How well do first-principles methods describe TaRhSi (Pnma)?

Volume. Calculations give 14.75 Å³/atom with PET-OMat-S (machine-learned potential), 14.39 Å³/atom with r2SCAN+rVV10, 14.34 Å³/atom with PBEsol, 14.3 Å³/atom with r2SCAN+D3(BJ), 14.49 Å³/atom with r2SCAN and 14.75 Å³/atom with PBE. Experiment gives 14.51 Å³/atom (diffraction).